DFT results

| compound | space group | case | functional | remark | volume [Å³/atom] | expt. |
|---|---|---|---|---|---|---|
| cubic perovskite LaAlO<sub>3</sub> | - | +0.8% equibiaxial strain in (001) | PET-MAD-S 1.6 (machine-learned potential) | - | 10.9 | unstrained LaAlO3 (Pm-3m): volume 11.08 Å³/atom (diffraction) |
| Ir | Fd-3m | - | GFN1-xTB (tight binding) | - | 16.3 | Ir (Fm-3m): volume 14.15 Å³/atom (diffraction) |
| B<sub>3</sub>P<sub>2</sub>As | I-4m2, tetragonal | uniaxially strained by -0.5% along [100] | DFT (LDA) | - | 11.9 | - |
| BaVOF<sub>4</sub> | Fdd2, orthorhombic | - | PBE+U | - | 15.1 | volume 14.40 Å³/atom (diffraction) |
| KLaSn<sub>2</sub>O<sub>6</sub> | P4/mmm, tetragonal | - | revPBE | - | 14.5 | - |
| MoPb2 | P6222 | - | PET-MAD-S 1.6 (machine-learned potential) | - | 22.1 | - |
| MgCdTe2 | I-42d | - | DFT-PBEsol | - | 33.6 | - |
| HfGeSi<sub>2</sub>O<sub>8</sub> | Pm, monoclinic | +3% equibiaxial strain in (010) | PET-OMAD-S (machine-learned potential) | - | 9.7 | - |
| NaBeSb | P6<sub>3</sub>/mmc, hexagonal | -1.6% equibiaxial strain in (0001) | DFT-r2SCAN | - | 22.5 | unstrained NaBeSb (P63/mmc): volume 23.10 Å³/atom (diffraction) |
| GaS | R-3m, rhombohedral | +2.4% equibiaxial strain in (0001) | DFT (LDA) | - | 21.3 | unstrained GaS (P63/mmc): volume 21.57 Å³/atom (diffraction) |
| alpha-cristobalite SiO<sub>2</sub> | P4<sub>1</sub>2<sub>1</sub>2, tetragonal | - | rigid-ion Morse (force field) | - | 13.3 | volume 14.27 Å³/atom (296 K, diffraction) |
| TiAgAl2 | P4/mmm | at 3 GPa | DFT (LDA) | - | 14.9 | - |
| Sr<sub>3</sub>HfZr<sub>2</sub>O<sub>9</sub> | P4/mmm, tetragonal | - | SevenNet-0 (machine-learned potential) | - | 14.6 | - |
| PbMgZr2O6 | R3m | - | SevenNet-0 (machine-learned potential) | - | 15.1 | - |
| Nb<sub>3</sub>Te<sub>4</sub> | P6<sub>3</sub>/m, hexagonal | +1% equibiaxial strain in (0001) | SevenNet-l3i5 (machine-learned potential) | - | 26.8 | unstrained Nb3Te4 (P63/m): volume 25.69 Å³/atom (diffraction) |
| In<sub>3</sub>GaTe<sub>2</sub>Se<sub>2</sub> | P3m1, trigonal | +1% equibiaxial strain in (0001) | PBE+D3(BJ) | - | 31.3 | - |
| K<sub>2</sub>CuF<sub>4</sub> | Fmmm, orthorhombic | - | DFT (LDA) | not the ground state | 14.0 | K2CuF4 (I4/mmm): volume 15.64 Å³/atom (diffraction) |
| La<sub>2</sub>Lu<sub>2</sub>N<sub>3</sub>F<sub>3</sub> | Pm, monoclinic | - | DFT-r2SCAN | - | 15.8 | - |
| In<sub>3</sub>PAs<sub>2</sub> | I-4m2, tetragonal | - | PET-MAD-S 1.6 (machine-learned potential) | - | 27.5 | - |
| ZrW | Cmmm, orthorhombic | - | DFT (LDA) | - | 17.5 | - |
| Cs2AgBiBr6 | P4/mmm | +1.5% uniaxial strain along [100] | PET-OMAD-S (machine-learned potential) | - | 36.6 | - |
| AlInGa2O6 (aluminum indium gallium oxide) | #164 | - | MACE-MPA-0 (machine-learned potential) | - | 11.0 | - |
| RuFe | Pm-3m, cubic | - | vdW-DF-cx | - | 12.6 | - |
| TaMoSe<sub>2</sub>Te<sub>2</sub> | P3m1, trigonal | +1.6% equibiaxial strain in (0001) | rev-vdW-DF2 | - | 24.3 | - |